Ge1 Si1 [P3m1] by PET-OMat-S (machine-learned potential) → bulk modulus 71 GPa
RuCo5 [C2/m], -2% biaxial strain in the (100) plane by DFT-PBEsol → net magnetic moment 1.16 μB/atom
SnCdSeTe [R3m] by DFT (r2SCAN) (remark: doubtful: it includes the strain energy of another functional's geometry) → formation energy -0.41 eV/atom
Re3 Se3 Te5 W1 [P3m1] by vdW-DF-C09 → net magnetic moment 0.01 μB/atom
Hf3 O8 Zr1 [P4̄2m], +2% (001) biaxial strain, out-of-plane dimension fixed by DFT-PBEsol (remark: without LO-TO splitting) → highest zone-center phonon frequency 685 cm-1
defect chalcopyrite cadmium indium selenide [I4̄] by DFT-PBE → volume 30.4 Å³/atom
Ag1 Al1 Ni2 [F4̄3m], P = 3 GPa by LAK → volume 13.2 Å³/atom
2H-SiC [P63mc] by AM05 → volume 10.5 Å³/atom; vs experimental value: volume 10.34 Å³/atom (diffraction)
SrTiO3 [Amm2], at 1.5 GPa by DFT-PBE → volume 12.1 Å³/atom; vs experimental value: SrTiO3 (Pm-3m) at ambient pressure: volume 11.91 Å³/atom (diffraction)
Au1 Li1 O1 [Cmme] by DFT-PBEsol → formation energy -0.94 eV/atom
Al2 F9 Ga1 [P4/mmm], -1% strain applied along the [110] axis by DFT-PBEsol → energy relative to the unstrained cell 0.668 meV/atom, uniaxial stress, positive in tension -1.361 GPa
Cd2HgS2Se [P3m1], +1.6% biaxial strain in the (0001) plane by Stillinger-Weber (force field) → energy relative to the unstrained cell 4.998 meV/atom, mean in-plane stress, positive in tension 1.880 GPa
beta-copper monochloride, uniaxially strained by +2% along [11̄00], zero transverse strain by PET-OMat-S+D3(BJ) (machine-learned potential) → lowest optical phonon at the zone centre (negative if imaginary) 31.38 cm⁻¹
ZrTaNbSi6 [P2] by PET-OMAD-S (machine-learned potential) → shear modulus (Hill average) 108.3 GPa, Young's modulus (Hill average) 262.8 GPa, Poisson's ratio (Hill average) 0.214, longitudinal speed of sound in a polycrystal 6.715 km/s, transverse speed of sound in a polycrystal 4.051 km/s, elastic Debye temperature 541.6 K
InAlBN3 [P3m1] by r²SCAN+rVV10 → volume 10.5 Å³/atom
K5RbS6 [Amm2], -4.5% biaxial strain in the (100) plane by DFT-PBE → lattice constant a 6.258 Å, lattice constant b 14.31 Å, lattice constant c 8.221 Å, density 2.135 g/cm³, mean distance to the nearest neighbour 2.648 Å, shortest distance from K to its first shell of neighbours 3.084 Å
Si2 Sn1 [P6/mmm] by r²SCAN+D3(BJ) → density of states within about 0.2 eV of the Fermi level 0.512 states/eV per atom, mean Fermi velocity 10.93 10⁵ m/s, energy relative to the I41/amd structure 198.1 meV/atom
Co2 Ge6 Ir1 Mn3 [Cmmm] by DFT (r2SCAN) → net magnetic moment 0.51 μB/atom
Ge1 N2 O1 Si1 [P2₁] by DFT-PBE → mean electron effective mass 0.43 m_e
tantalum(IV) selenide, isolated sheet, uniaxial ΔL/L0 = +2% along the in-plane direction orthogonal to a shortest lattice vector by DFT-PBEsol → work function 5.46 eV
Ge2As2Te5 [P-3m1], -0.8% biaxial strain in the (0001) plane by DFT (LDA) → volume 25.5 Å³/atom
Bi1 Te2 Y1 [P3m1], strained +5.4% in shear between [11̄00] and [0001] by PBE+D3(BJ) → mean distance to the nearest neighbour 3.022 Å, shortest distance from Te to its first shell of neighbours 2.957 Å, longest distance from Te to its first shell of neighbours 3.370 Å
Ca1 Hf2 O6 Sr1 [P4/mmm], P = 12 GPa by DFT (LDA) → volume 12.6 Å³/atom
Li2Ca4ZnCd [R-3m] by DFT-PBE → lowest optical phonon at the zone centre (negative if imaginary) 62.89 cm⁻¹
In2GaAlN4 [Cm] by PBE+D3(BJ) → computed band gap 0.77 eV
Al1 As5 Ga4 [R3m] by MACE-MPA-0 (machine-learned potential) → shear modulus (Hill average) 33.73 GPa, Young's modulus (Hill average) 86.93 GPa, Poisson's ratio (Hill average) 0.289, Vickers hardness (empirical estimate) 5.093 GPa, longitudinal speed of sound in a polycrystal 4.867 km/s, transverse speed of sound in a polycrystal 2.653 km/s
Al2 Mo1 [P4/mmm] by DFT (r2SCAN) → volume 19.0 Å³/atom
wurtzite tin monocarbide by rev-vdW-DF2 → computed smallest direct gap 0.811 eV
GeSiC2 [P-6m2] by revPBE+D3(BJ) → volume 14.0 Å³/atom
Pd3 Pt3 Si2 [Pmmm] by SevenNet-l3i5 (machine-learned potential) → shear modulus (Hill average) 49.07 GPa, Young's modulus (Hill average) 136.2 GPa
Ta1 W1 [Cmmm], +2.4% (001) biaxial strain, out-of-plane dimension fixed by rev-vdW-DF2 → lowest optical phonon at the zone centre (negative if imaginary) 135.3 cm⁻¹
NaH [Fm-3m], -1.5% biaxial strain in the (001) plane by HSE06@PBE → computed smallest direct gap 5.861 eV